## 3R-MoSe2
LDA results
remark: without LO-TO splitting
top optical phonon: 353 cm⁻¹
experimental value: MoSe2 (bilayer, P63/mmc): highest zone-centre phonon 354 cm⁻¹ (few layers, 2 layers, 4 K, near-resonant Raman)

## tetragonal TbRu2B2 (space group I4/mmm, No. 139)
GGA-PBEsol results
density: 9.171 g/cm³
mean distance to the nearest neighbour: 2.293 Å
lattice constant a: 3.884 Å
lattice constant c: 9.186 Å
mean distance from the Ru site to its 4 nearest neighbours: 2.114 Å